compound; symmetry; case; functional; remark; ionization potential [eV]; measured
ScSb5Se6Te3; Cm; free-standing 2D crystal, number of layers: 1; r2SCAN+D3(BJ); doubtful; 4.9; -
HgKSe; -; film with its surfaces parallel to the (001) planes, thickness t ≈ 7 Å (ordered-cell indices), Tl substitution at the outermost K sites; PBEsol; -; 4.3; -
CdPb3S2Se2(10-10) slab; R-3m; film 6.0 angstroms in thickness; r2SCAN+rVV10; -; 5.0; -
PdLaP(11-20) slab; P6_3/mmc; film 8.5 angstroms in thickness; HISS; -; 3.4; -
Al2Ga3P2Sb3(11-20) slab; R3m; film 6.2 angstroms in thickness; LDA; -; 5.2; -
MnNaCs2H6(11-20) slab; P-3m1; film 6.2 angstroms in thickness; PBEsol; -; 1.7; -
CuMoO4; Cmcm; (110) surface, 9.6 Å film; r2SCAN; doubtful: the cells may be in different spin or electronic states, so their differences needn't come from the stated change; 5.4; -
Ga4InAs2Sb3(100) slab; I-4m2; film 8.5 angstroms in thickness; r2SCAN+rVV10; -; 4.7; -
Hf2ZrSe6; -; neutral Se vacancy (next to 3 Hf) in a sheet, 27-atom cell; HSE06; -; 4.8; -
ZnMg2S2Se(110) slab; Cmc2_1; film 18.0 angstroms in thickness; HISS; -; 7.4; -
CdZn2Se3; Cc; (010) surface, 6.1 Å film; mBEEF; -; 6.0; -
Bi2Sb4SeTe8; Cm; sheet, 2 layers; HSEsol; doubtful; 5.1; -
Hg4CdSe4Te(100) slab; I-4m2; film 8.8 angstroms in thickness; vdW-DF-cx; -; 5.3; -
germanium(II) iodide; R-3m; free-standing 2D crystal, 3-layer stack; rVV10; -; 6.0; -
trirutile-type nickel tantalate(001) slab; -; film 18.0 angstroms in thickness; WC; -; 6.2; -
beta-tellurium(VI) oxide(10-10) slab; -; film 4.3 angstroms in thickness; PBEsol; doubtful: the cells may differ in a second way, such as a distortion that only some of them made, so their differences needn't come from the stated change; 8.9; -
pyrite-type platinic oxide(110) slab; -; film 10.4 angstroms in thickness; r2SCAN; -; 6.4; -
LuTlPo2; R-3m; (11-20) surface, 4.4 Å film; WC; -; 5.1; -
GaCd2CuS4(010) slab; Cm; film 7.8 angstroms in thickness; LDA; -; 5.4; -
InAl4P5; I-4; (100) surface, 17.5 Å film; HISS; -; 5.7; -
antimony(III) selenide(010) slab; P2_1/m; film 4.0 angstroms in thickness; LDA; -; 5.5; Sb2Se3 (orthorhombic, Pbnm setting, Pnma): ionisation energy = 5.13 eV ((100) face, XPS valence band edge and secondary electron cut-off)
PtSn4S8Se2; Cm; free-standing 2D crystal, number of layers: 1; HISS; -; 7.1; -
MgTe; -; (010) film, about 14 Å thick, with S for the outermost Te; HSE12; -; 6.1; -
Ga5In3Se4S4; Pm; free-standing 2D crystal, number of layers: 1; r2SCAN; doubtful; 6.1; -
Ti2NbHfO8(010) slab; Cmmm; film 10.0 angstroms in thickness; HISS; -; 6.1; -
Cs3Cl2Br(11-20) slab; P-3m1; film 12.4 angstroms in thickness; r2SCAN; -; 5.5; -
Pb2AgClBr4(100) slab; C2/m; film 5.9 angstroms in thickness; MS1; -; 5.9; -
HgAg2GeS3Se(010) slab; Cm; film 4.0 angstroms in thickness; rMS-RPBEl; -; 5.9; -
Zn2CdSTe2(11-20) slab; P3m1; film 6.4 angstroms in thickness; mBEEF; -; 5.9; -
Cd3Hg2S4Se; I-4m2; (100) surface, 8.3 Å film; LDA; -; 5.7; -
lanthanum oxide bromide; -; film with its surfaces parallel to the (101) planes, ~14 Å thick, outermost La replaced by Bi; HSEsol; -; 6.2; -
orthorhombic lanthanum yttriate(001) slab; Pnma; film 8.8 angstroms in thickness; PBEsol; -; 5.2; -